Simulation summary

hexagonal LiMg₂ intermetallic (space group P6₃/mmc, No. 194) by r2SCAN (remark: doubtful) → density of states within about 0.2 eV of the Fermi level 0.363 states/eV per atom
rhombohedral ZrMoCN (space group R3m, No. 160) by MACE-MPA-0 (machine-learned potential) → energy of formation -0.75 eV per atom
trigonal GeBi₄Te₇ (space group P3̄m1, No. 164), pressure: 3 GPa by rev-vdW-DF2 → change in volume -6.545 %
monoclinic Hf₂Sn₂S₇Se (space group Cm, No. 8), +3% [001] uniaxial strain, lateral dimensions fixed by r2SCAN → mean distance to the nearest neighbour 2.570 Å, shortest distance from S to its first shell of neighbours 2.520 Å, longest distance from S to its first shell of neighbours 2.674 Å
Al2AsBi (space group R3m) by LDA (remark: without LO-TO splitting) → top optical phonon 352 cm⁻¹
monoclinic Ti₄Nb₄Si₅Ge₃ (space group Pm, No. 6), -0.75% strain applied along the [100] axis by PET-OMat-S (machine-learned potential) → volume 16.0 Å³ per atom
tetragonal CdSnO₂ (cadmium tin oxide) (space group P4/nmm, No. 129), pressure: 6 GPa by r2SCAN → change in volume -8.300 %
monoclinic Pb₅Sn₅S₆Te₄ (space group Cm, No. 8), under biaxial strain of +2.4% in the (100) plane by PBEsol → volume 29.2 Å³ per atom
tetragonal CoCuAl₂ intermetallic (space group P4/mmm, No. 123), +1.5% strain applied along the [100] axis by PBE → volume 12.5 Å³ per atom
trigonal InGaN₂ (indium gallium nitride) (space group P3m1, No. 156), (101̄0) plane strained biaxially by +2%, remaining dimensions unchanged by HSE06@PBE → calculated smallest direct gap 1.054 eV [experiment: In0.5Ga0.5N (alloy, wurtzite, P63mc): band gap 1.75 eV (film, 295 K, optical absorption)]
half-Heusler NbFeSb by r2SCAN → lowest optical phonon at the zone centre (negative if imaginary) 207.4 cm⁻¹
LiBiHf2O6 (space group I-42m), at 4 GPa by PBE (remark: doubtful) → hole mass (harmonic mean over directions) 1.489 m_e
Mg3Zn5O8 (space group Pm), Pm order with 54% unlike pairs by SevenNet-l3i5 (machine-learned potential) → volume 12.3 Å³ per atom
hexagonal BaZrNi₁₀ intermetallic (space group P6/mmm, No. 191) by PET-OMat-S (machine-learned potential) → volume 13.8 Å³ per atom
monoclinic KCuH₂O₂ (space group C2, No. 5), pressure: 10 GPa by PBEsol → lattice constant a 6.721 Å, lattice constant b 5.238 Å, lattice constant c 3.461 Å, density 3.784 g/cm³, mean distance to the nearest neighbour 1.392 Å, change in volume -27.38 %
TlI (thallium iodide), two-dimensional crystal by PBEsol → ionization potential 5.14 eV
orthorhombic Be₃CdO₄ (beryllium cadmium oxide) (space group Amm2, No. 38) by PBE → density 4.343 g/cm³, mean distance to the nearest neighbour 1.675 Å, lattice constant a 2.823 Å, lattice constant b 7.016 Å, lattice constant c 7.854 Å, mean distance from the Cd site to its 4 nearest neighbours 2.137 Å
trigonal SnSi₅C₆ (space group P3m1, No. 156) by PET-MAD-S 1.6 (machine-learned potential) → elastic constant C44 125.7 GPa
tetragonal B₂PN (space group P4̄m2, No. 115) by r2SCAN → hole mass (harmonic mean over directions) 0.275 m_e
hexagonal GaN, -1% strain applied along the [0001] axis by Tersoff (force field) → volume 11.3 Å³ per atom [experiment: unstrained GaN (P63mc): volume 11.52 Å³/atom (diffraction)]
ZnSnO3 (space group R32) by LDA → mean electron mass 0.17 electron masses
orthorhombic ScAlTe₂H₂ (space group Pmm2, No. 25), pressure: 12 GPa by vdW-DF-cx → calculated band gap 0.00 eV
fluorite-type Al2Cu (space group Fm-3m) by PBEsol → volume 15.7 Å³ per atom [experiment: Al2Cu (I4/mcm): volume 14.96 Å³/atom (diffraction)]
chalcopyrite CuGaSe2 (space group I-42d) by PBEsol → volume 21.5 Å³ per atom [experiment: volume 21.76 Å³/atom (293 K, diffraction)]
cubic Ta (space group Im3̄m, No. 229) by PBE → density of states within about 0.2 eV of the Fermi level 1.349 states/eV per atom, mean Fermi velocity 5.883 10⁵ m/s, shear modulus (Hill average) 65.68 GPa, Young's modulus (Hill average) 177.1 GPa, elastic constant C11 263.8 GPa, elastic constant C12 160.1 GPa [experiment: shear modulus 69.2 GPa (bcc), Young's modulus 186 GPa (bulk), C11 260.23 GPa (cubic, single crystal, 298 K), C12 161 GPa (bcc, single crystal, 298 K)]
MgTiO3 (space group C2/c) by PW91 (remark: doubtful: it includes the strain energy of another functional's geometry) → energy of formation -2.93 eV per atom [experiment: MgTiO3 (geikielite, R-3): formation enthalpy -1572.6 kJ/mol, or -3.2598 eV/atom (298.15 K)]
ScNbMnCo (space group P4mm) by LDA → volume 13.9 Å³ per atom
monoclinic Hg₃S₂Te (space group C2, No. 5), under biaxial strain of +1.2% in the (100) plane by PBE+D3(BJ) → longest distance from Hg to its first shell of neighbours 2.456 Å, strain normal to the (100) plane -1.043 %
tetragonal PdSe (palladium selenide) (space group P4₂/m, No. 84) by optB86b-vdW → density of states within about 0.4 eV of the Fermi level 0.214 states/eV per atom
NaLaTi2Se6 (space group P4/mmm) by PBE → density of states within about 0.2 eV of the Fermi level 0.334 states/eV per atom
Mo₂SSe₃, two-dimensional crystal, isotropic in-plane strain of -0.8% by GLLB-SC → mean electron mass 0.52 electron masses
orthorhombic Hf₂Nb₃CN₄ (space group Immm, No. 71) by PBEsol → density of states within about 0.2 eV of the Fermi level 0.396 states/eV per atom